| formula | space group | system | observed | theory | remark | result |
|---|---|---|---|---|---|---|
| tetragonal NdO2STi | P4/mmm, tetragonal | - | - | DFT (PBE) | - | density of states within about 0.2 eV of the Fermi level 0.924 states/eV per atom; spin polarisation near the Fermi level 72.99 %; largest spin moment on one atom 3.234 μB |
| orthorhombic ordered Si0.5Ge0.5 | Ama2, orthorhombic | uniaxially strained by +1.6% along [100] | - | r2SCAN meta-GGA | - | longest distance from Si to its first shell of neighbours 2.421 Å; mean transverse strain -0.304 % |
| monoclinic Mn2P2O7 (manganese pyrophosphate) | C2/m, monoclinic | relaxed from C2 | - | DFT (PBEsol) | not the ground state | net magnetic moment 0.9 μB per atom |
| Ti2HfCN2 | P3m1 | +3% uniaxial strain along [0001] | - | DFT (PBEsol) | - | density of states within about 0.4 eV of the Fermi level 0.350 states/eV per atom |
| Sn3Pb3C4Ge2 | P3m1 | - | - | DFT-LDA | - | density of states within about 0.4 eV of the Fermi level 0.223 states/eV per atom |
| AsBiSe2Te | - | 2D sheet, strained +1% along both in-plane axes | - | DFT (PBE) | doubtful | electron affinity 5.1 eV |
| tetragonal Co2FeNi | P4/mmm, tetragonal | - | - | optB88-vdW | - | formation energy 0.0 eV per atom |
| tetragonal O6PbSrTa2 | P4/mmm, tetragonal | -0.75% biaxial strain parallel to (110) | - | r2SCAN meta-GGA | - | density of states within about 0.2 eV of the Fermi level 0.363 states/eV per atom; energy relative to the unstrained cell 1.221 meV/atom; mean in-plane stress, positive in tension -1.953 GPa |
| trigonal ordered Mg0.25Zn0.75O | P3m1, trigonal | +2.4% biaxial strain parallel to (0001) | - | r²SCAN+D3(BJ)-ATM | - | lowest optical phonon at the zone centre (negative if imaginary) 80.56 cm⁻¹; mean electronic relative permittivity 3.870; long-wavelength refractive index (mean over directions) 1.967 |
| tetragonal AgScSe2 | I41/amd, tetragonal | - | - | DFT (PBE) | - | energy relative to the P4/mmm structure -85.36 meV/atom |
| tetragonal ordered Zr0.5Ti0.5N | P4/mmm, tetragonal | +2.4% biaxial strain parallel to (001) | - | PW91 | - | density of states within about 0.2 eV of the Fermi level 0.447 states/eV per atom; mean Fermi velocity 6.897 10⁵ m/s |
| orthorhombic AlAsBN | Pmm2, orthorhombic | in the AlBNP lattice | - | DFT (PBEsol) | - | mean distance to the nearest neighbour 1.775 Å; mean distance from the As site to its 2 nearest neighbours 2.070 Å |
| orthorhombic Ca3F8Zn | Cmmm, orthorhombic | -3.6% biaxial strain parallel to (100) | - | DFT (PBE) | - | mean electron effective mass 0.61 electron masses |
| calcite-type FeBO3 | R-3c | spins alternating (0001) planes | FeBO3 (R-3c): volume = 8.95 Å³/atom (diffraction) | DFT-LDA | - | volume 8 Å³ per atom |
| cubic Ag2AlLi | Fm-3m, cubic | - | a = 6.316 Å (diffraction) | DFT (PBEsol) | - | density 6.833 g/cm³; mean distance to the nearest neighbour 2.701 Å; lattice constant a 6.238 Å; mean distance from the Al site to its 8 nearest neighbours 2.701 Å |
| trigonal CHfNV | P3m1, trigonal | - | - | rev-vdW-DF2 | - | mean Fermi velocity 4.186 10⁵ m/s |